Cd4 Hg3 I2 Te6 [P3m1, #156] by r2SCAN → bulk modulus K 24 GPa
Mo1 N2 [Fd-3m, #227] by r2SCAN → atomic volume 25.5 Å³ per atom
O1 S3 V2 [P-6m2, #187] by r2SCAN+rVV10 (remark: the magnetic order is undecided) → magnetic moment per atom 0.17 μ_B/atom
Ba1 In2 Se6 Zr1 [P21/c, #14] by r2SCAN → mass per unit volume 5.45 g/cm^3, energy above the convex hull of competing phases 53 meV/atom, energy of cohesion 4.08 eV/atom
Ga4 N4 Ni3 S1 V12 [R3, #146] by r2SCAN → calculated band gap 0.00 eV
Cr3N2 [I4/mmm], (110) surface by r2SCAN+rVV10 → specific surface energy 2.03 J/m2
BiMoSbSe5 [P1] by r2SCAN+rVV10 → energy above the convex hull of competing phases 45 meV/atom
ordered Mg0.5Zn0.5O [Pmc21, #26] by HSE06 → calculated direct band gap 3.86 eV [experiment: Mg0.5Zn0.5O (alloy, P63mc): band gap 4.5 eV (film)]
O2 V1 [Pmma, #51] by r2SCAN+U → mass per unit volume 4.66 g/cm^3, energy above the convex hull of competing phases 8 meV/atom [experiment: O2 V1 (monoclinic, P21/c): density 4.65 g/cm³ (X-ray density)]
K2 Li1 O9 Sb3 [P-3, #147] by HSE06 → calculated band gap 4.65 eV
As5 La1 W2 [P-1, #2] by r2SCAN+rVV10 → atomic volume 21.0 Å³ per atom
ZnMn2(PO4)2·H2O [P21/c] by r2SCAN+U → formation enthalpy -2.14 eV/atom
Ag2 O6 Sb1 Ta1 [C2/c, #15], (11-1) facet by r2SCAN → specific surface energy 0.82 J/m2
Ga3 Lu1 O6 [P2/m, #10] by PET-MAD, harmonic, on a structure that the potential relaxed and DFT didn't → MLIP-predicted lowest ω_opt(Γ) (< 0 if imaginary) 75 1/cm, MLIP highest zone-center phonon frequency without the non-analytical correction 730 1/cm, lowest cell-doubling zone-boundary phonon frequency (MLIP, imaginary modes shown as negative) 30 1/cm, imaginary soft-mode frequency from an ML potential (most negative value, 0 if none) 0 1/cm, phonon ω_max (MLIP) 751 1/cm, mean phonon frequency ⟨ω⟩ (MLIP) 361 1/cm
N5 Ti3 Y1 [P63/mmc, #194] by r2SCAN → atomic volume 11.4 Å³ per atom
Mn2GeSe5 [R-3m] by r2SCAN+rVV10 → mass per unit volume 5.62 g/cm^3, energy above the convex hull of competing phases 36 meV/atom, energy of cohesion 3.63 eV/atom, Fermi-level density of states 0.26 per eV per atom
Be2 Cu1 Ga1 Se4 [I-4, #82] by r2SCAN → atomic volume 19.3 Å³ per atom
O5 Sn2 Sr1 [P42/mnm, #136] by r2SCAN → magnetic moment per atom 0.00 μ_B/atom
Co3 Cs2 Fe1 Te4 [P1, #1] by r2SCAN → atomic volume 28.6 Å³ per atom
Al1 As3 In2 [Cmc21, #36] by G0W0 with spin-orbit coupling → calculated band gap 1.29 eV
As1 Fe1 Mg1 [P4/nmm, #129] by PBEsol → elastic shear modulus 54 GPa, Young modulus 140 GPa
La1 Mo1 O6 Sr1 Ti1 [Pmmm, #47], (011) facet by r2SCAN (remark: perhaps lowered by a distortion) → specific surface energy 1.44 J/m2
Al1 Mn4 Ti4 [Pmma, #51] by PBEsol → elastic shear modulus 70 GPa, Young modulus 185 GPa
Ag1 Co1 Ge1 [Pnma, #62] by r2SCAN → calculated band gap 0.00 eV